Simulation summary

crystal  space group  case  method  remark  result  experiment
ordered Sn0.2Si0.3Ge0.5  C2  -  PET-OMat-S (machine-learned potential)  -  lowest optical phonon at the zone centre (negative if imaginary) 79.59 cm⁻¹  -
TaSiCSn  P3m1  -  PET-MAD-S 1.6 (machine-learned potential)  -  formation energy 0.63 eV per atom  -
WRh3  P63/mmc  -  PET-OMat-S (machine-learned potential)  -  volume 14.3 Å³ per atom  volume = 14.00 Å³/atom (diffraction)
BaSnZr2O6  P4/mmm  -  PBE  -  formation energy -2.82 eV per atom  -
CaF2  Fm-3m  -1% biaxial strain in the (001) plane  PBE  without LO-TO splitting  highest zone-center phonon frequency 319 cm⁻¹  unstrained CaF2 (fluorite, Fm-3m): highest zone-centre phonon = 323 cm⁻¹ (single crystal, 300 K, Raman spectroscopy)
thiospinel ZnCr2S4  -  alternating spin-up and spin-down (001) planes  PBE  -  calculated smallest direct gap 1.030 eV  -
Sc2AlN3  C2/c  -  PBEsol  -  lattice constant a 5.304 Å; lattice constant b 9.269 Å; lattice constant c 5.313 Å; density 4.271 g/cm³; mean distance to the nearest neighbour 2.126 Å; β of the conventional cell 108.9 °  -
CaBGeP  P4/nmm  -  MACE-MPA-0 (machine-learned potential)  -  volume 18.6 Å³ per atom  -